We ran DFT (r2SCAN) on K3AsO3Se (#11) and found that its atomic volume is 22.0 Å^3/atom.
We ran r2SCAN+U on Li3MnO4 (#31) and found that its atomic volume is 10.3 Å^3/atom.
We ran DFT (r2SCAN) on CsCrUO6(OH)·H2O (#14) and found that its atomic volume is 15.3 Å^3/atom. In experiments on it, the volume is 15.07 Å³/atom (296 K, diffraction).
When Y8NiTe4Se3 (R-3m) is calculated with r2SCAN+rVV10, the atomic volume is 26.4 Å^3/atom.
When MnTl2SiPo4 (#121) is calculated with r2SCAN+rVV10, the atomic volume is 32.6 Å^3/atom.
When Na2In2GeSe6 (#9) is calculated with r2SCAN+rVV10, the atomic volume is 28.4 Å^3/atom. As measured, it has a volume of 28.33 Å³/atom (293 K, diffraction).
We ran r2SCAN+rVV10 on RbLiSbCl6 (#149) and found that its atomic volume is 29.8 Å^3/atom.
When HfTiB4 (#71) is calculated with DFT (r2SCAN), the atomic volume is 9.2 Å^3/atom.
We ran r2SCAN+U on SrNiO3 (#221) and found that its atomic volume is 11.2 Å^3/atom.
When Ti4V2Si3C3 (#15) is calculated with DFT (r2SCAN), the atomic volume is 12.2 Å^3/atom.
When Cu2Au3Zn2 (#12) is calculated with DFT (r2SCAN), the atomic volume is 15.3 Å^3/atom.
When Ce2Fe17N3 (#166) is calculated with DFT (r2SCAN), the atomic volume is 12.7 Å^3/atom.